First-principles data

## ordered Ga₀.₅Al₀.₅N (P3m1)
DFT (PBE) results
crystallographic density Dx: 4.617 g/cc
nearest-neighbor distance averaged over all atoms: 1.925 Å
lattice parameter a: 3.174 Å
unit-cell edge length c: 15.43 Å
mean distance between the gallium site and the 4 closest atoms: 1.958 Å

## ordered In₀.₅Ga₀.₅Se, two-dimensional crystal, +2% uniaxial strain along a shortest lattice vector, other dimensions held
DFT-LDA results
calculated Eg: 1.35 eV

## AlBi₂CoO₆ (P4/mmm)
CHGNet 0.3.0 (machine-learned potential) results
lowest ω_opt(Γ) (< 0 if imaginary): -189.0 1/cm

## K₃O₈Ta (I4̄2m), -1.5% biaxial strain in the (001) plane
DFT-LDA results
calculated Eg: 3.05 eV

## LiAgCl2 (Pmn21)
PET-MAD-S 1.6+D3(BJ) (machine-learned potential) results
average volume per atom: 22.8 Å³/atom

## WMo (Cmme), -1.5% biaxial strain in the (001) plane
SevenNet-0 (machine-learned potential) results
average volume per atom: 16.0 Å³/atom

## Bi₂Sr₂Zn (Ibam)
PBE+D3(BJ) results
calculated Eg: 0.00 eV

## MgCdTe2 (R3m)
r2SCAN+D3(BJ) results
calculated smallest direct gap: 1.893 eV

## zirconium diselenide (P3̄m1), -2% uniaxial strain along [1-100]
MACE-MPA-0+D3(BJ) (machine-learned potential) results
E_strain: 3.236 meV/atom
uniaxial stress (tension positive): -2.134 GPa

## Co₂MnNi₃ (C2/m)
MACE-MPA-0 (machine-learned potential) results
average volume per atom: 11.3 Å³/atom

## NaNbO3 (R3m), +3.6% biaxial strain in the (11-20) plane
PET-OMat-S (machine-learned potential) results
average volume per atom: 13.7 Å³/atom
measured: unstrained NaNbO3 (Pbcm): volume 11.89 Å³/atom (diffraction)

## NbRe5 (Cmmm)
PET-OMAD-S (machine-learned potential) results
remark: without LO-TO splitting
highest Γ-point phonon frequency: 224 1/cm

## ReS₃SeW (P3m1)
DFT-LDA results
remark: doubtful: it includes the strain energy of another functional's geometry
E_f: -0.61 eV/atom

## Ge₆Si₅Sn (P3m1), +1.5% biaxial strain in the (0001) plane
SevenNet-l3i5 (machine-learned potential) results
average volume per atom: 23.7 Å³/atom

## Hf2Co12P7 (P-6), spins alternating (0001) planes
DFT (PBEsol) results
density of states N(E) averaged over approximately EF ± 0.4 eV: 0.752 states/eV per atom
spin polarization near EF: -14.04 %
largest on-site spin moment: 0.612 μ_B
relative energy (reference: run with ferromagnetic initial moments): 0.00 meV per Co atom

## IrSb3 (Im-3), +0.8% uniaxial strain along [111]
DFT (PBEsol) results
E_strain: 0.710 meV/atom
uniaxial stress (tension positive): 1.152 GPa

## SrPbRhO4 (I4mm)
DFT (PBEsol) results
lattice parameter a: 3.894 Å
unit-cell edge length c: 12.51 Å
crystallographic density Dx: 8.082 g/cc
nearest-neighbor distance averaged over all atoms: 2.099 Å

## FeGeSn (Ima2), spins alternating (100) planes
DFT (PBEsol) results
crystallographic density Dx: 8.703 g/cc
nearest-neighbor distance averaged over all atoms: 2.573 Å

## 1T-TiSe2 (P-3m1)
r2SCAN+rVV10 results
remark: without LO-TO splitting
highest Γ-point phonon frequency: 303 1/cm

## ordered TiTa₀.₅Nb₁.₅N₃ (Cm)
PET-OMat-S (machine-learned potential) results
average volume per atom: 10.6 Å³/atom

## AgAlSTe (Pmm2)
AM05 results
average volume per atom: 26.1 Å³/atom

## CGe₄PbSi₄ (Imm2), +3% biaxial strain in the (001) plane, other dimensions held
DFT-LDA results
E_strain: 19.89 meV/atom
average in-plane stress (tensile positive): 5.137 GPa

## ordered Sn₀.₂₅Ge₀.₇₅ (P4̄m2)
GFN1-xTB (tight binding) results
average volume per atom: 26.1 Å³/atom

## B₂Ga₂InN₅ (I4̄m2)
PET-MAD-S 1.6 (machine-learned potential) results
elastic constant C44: 126.6 GPa
Poisson's ratio from the Hill-averaged bulk and shear moduli: 0.271
polycrystalline longitudinal sound velocity: 8.148 km s⁻¹
vt (polycrystal): 4.569 km s⁻¹
Debye temperature from elastic wave velocities: 713.0 K

## SSeW (P3̄m1), +0.75% uniaxial strain along [11-20]
optB88-vdW results
remark: without LO-TO splitting
highest Γ-point phonon frequency: 411 1/cm
measured: SSeW (Janus 2H-type monolayer, P3m1): highest zone-centre phonon 420 cm⁻¹ (monolayer, 298 K, Raman)

## B1 titanium carbide
AM05 results
elastic constant C44: 170.5 GPa
Poisson's ratio from the Hill-averaged bulk and shear moduli: 0.214
polycrystalline longitudinal sound velocity: 10.14 km s⁻¹
vt (polycrystal): 6.117 km s⁻¹
Debye temperature from elastic wave velocities: 938.9 K
measured: C44 175 GPa, Poisson's ratio 0.19, longitudinal speed of sound 10.12 km/s (ceramic, ultrasonic pulse-echo), transverse speed of sound 6.1 km/s (ceramic, 96% dense, pulse-echo ultrasonic), Debye temperature 940 K (from elastic constants, per gram-atom basis, average or preferred value)

## InGaN2 (P3m1), +1% uniaxial strain along [0001]
DFT (PBEsol) results
lattice parameter a: 3.343 Å
unit-cell edge length c: 11.10 Å
crystallographic density Dx: 6.573 g/cc
nearest-neighbor distance averaged over all atoms: 2.014 Å
minimum distance from N to its nearest neighbors: 1.934 Å
maximum distance from N to its first-shell neighbors: 2.178 Å

## Ni3TeO6 (R3), spins ferromagnetic
DFT (r2SCAN) results
lattice parameter a: 5.105 Å
unit-cell edge length c: 13.75 Å
crystallographic density Dx: 6.416 g/cc
nearest-neighbor distance averaged over all atoms: 1.968 Å
measured: Ni3TeO6 (R3): a = 5.109, c = 13.767 Å (292 K, X-ray diffraction)

## ordered In₀.₅Ga₀.₅P (Cm), at 2 GPa
GW (G0W0 from PBEsol) results
calculated Eg: 1.90 eV
measured: In0.5Ga0.5P (alloy, F-43m) at ambient pressure: band gap 1.9 eV (295 K)

## HgBi3 (I4/mmm)
WC results
remark: doubtful
density of states N(E) averaged over approximately EF ± 0.2 eV: 0.537 states/eV per atom

## rocksalt yttrium arsenide
DFT (PBEsol) results
Poisson's ratio from the Hill-averaged bulk and shear moduli: 0.232
polycrystalline longitudinal sound velocity: 5.200 km s⁻¹
vt (polycrystal): 3.071 km s⁻¹
Debye temperature from elastic wave velocities: 352.4 K

## ordered BaZr₀.₅Ti₀.₅O₃ (P4/mmm), +3% uniaxial strain along [110]
rigid-ion Morse (force field) results
average volume per atom: 14.1 Å³/atom